{"compound": "FeAg3", "space_group": "Pmm2", "method": "GGA-PBEsol", "density ρ [g/cm3]": 10.12, "mean nearest-neighbour distance [angstrom]": 2.733, "unit-cell edge length a [angstrom]": 2.733, "b-axis length [angstrom]": 4.627, "c [angstrom]": 4.922, "mean distance d_avg of the 12 nearest atoms from the Fe site [angstrom]": 2.798}
{"compound": "Li6MgCl8 Suzuki phase", "method": "PBE0", "calculated band-gap energy [eV]": 8.31}
{"compound": "zinc-blende GaP", "space_group": "F-43m", "system": "-1% biaxial strain in the (001) plane", "measured": "unstrained GaP (F-43m): electronic permittivity = 9.1 (300 K), refractive index = 3.3495 (at 600 nm, minimum deviation in a prism)", "method": "GGA-PBE", "relative permittivity εr (electronic contribution, averaged over directions)": 10.54, "directionally averaged long-wavelength refractive index": 3.247}
{"compound": "CdZnPt2F12", "space_group": "P-1", "system": "-4.5% biaxial strain in the (001) plane", "method": "PBE+rVV10L", "remark": "doubtful", "electron effective mass [mₑ]": 2.54}
{"compound": "Ge7SSe3Te3", "space_group": "Cm", "method": "vdW-DF-cx", "electron effective mass [mₑ]": 0.17}
{"compound": "Y2CoNiO6", "space_group": "P4mm", "method": "GGA-PBEsol", "mean atomic volume [Å^3/atom]": 10.4}
{"compound": "CaMg4Y", "space_group": "F-43m", "method": "GGA-PBE", "E_f [eV/atom]": -0.11}
{"compound": "3R-MoSSe", "space_group": "R3m", "system": "at 2 GPa", "method": "GFN1-xTB (tight binding)", "remark": "doubtful: it relaxed to a cell whose proportions differ from the given one's by over 8%", "mean atomic volume [Å^3/atom]": 18.0}
{"compound": "willemite-II Si3N4", "system": "at 15 GPa", "measured": "Si3N4 (cubic spinel, Fd-3m) at ambient pressure: band gap = 4.8 eV (powder, soft X-ray absorption and emission spectroscopy)", "method": "GFN1-xTB (tight binding)", "calculated lowest direct band-gap energy E_dir [eV]": 5.082}
{"compound": "ordered In0.6Ga0.4Sb", "space_group": "Cm", "system": "-2.4% uniaxial strain along [100]", "method": "PET-MAD-S 1.6+D3(BJ) (machine-learned potential)", "mean atomic volume [Å^3/atom]": 31.5}
{"compound": "HfSeTe", "system": "ultrathin sheet", "method": "GGA-PBE", "remark": "doubtful", "vacuum work function [eV]": 4.80}
{"compound": "BiSbS3", "system": "sheet, +6% biaxial strain in its plane", "method": "LDA", "remark": "doubtful: the gap is so narrow that the bands may be inverted", "harmonic mean of the directional hole effective masses [mₑ]": 1.246}
{"compound": "La2Au4AgPb", "space_group": "R-3m", "system": "-3% biaxial strain in the (10-10) plane, other dimensions held", "method": "GGA-PBE", "density of states within about 0.2 eV of the Fermi energy [states/eV per atom]": 0.384, "ΔE vs. the undeformed cell [meV per atom]": 23.71, "average in-plane stress (tensile positive) [GPa]": -5.703}
{"compound": "HfVS4", "space_group": "C2/m", "system": "no spin", "method": "LDA", "remark": "doubtful", "density of states within about 0.4 eV of the Fermi energy [states/eV per atom]": 0.558}
{"compound": "HfNbVMoO8", "space_group": "Pmmm", "method": "PET-OMat-S (machine-learned potential)", "remark": "without LO-TO splitting", "highest phonon wavenumber at q = 0 (without LO–TO splitting) [1/cm]": 749}
{"compound": "CoNi3GeSi3", "space_group": "Pm", "method": "GGA-PBE", "density of states within about 0.2 eV of the Fermi energy [states/eV per atom]": 0.277}